DFT results

Calculations on a N atom occupying an O lattice site (N_O) (site 2 of 6) in VTa3O10 (Amm2) (10% N) with DFT (PBEsol) yield a calculated width of the largest electronic gap close to EF of 0.663 eV and a calculated ε(lowest unoccupied) − ε(highest occupied) of 0.663 eV.

Calculations on NbMo (Cmmm) with DFT (PBEsol) yield a V/N of 16.2 A^3/atom.

With rigid-ion Morse (force field), we obtain for magnesium metagermanate (MgGeO3) (Cm) a V/N of 10.9 A^3/atom. Experimentally, MgGeO3 (C2/c) has a volume of 10.88 Å³/atom (293 K, diffraction).

Calculations on the (100) surface of CaMgH4 (P21/m) (11.5 Å film) with r²SCAN+D4 yield an ionization potential of 6.11 eV.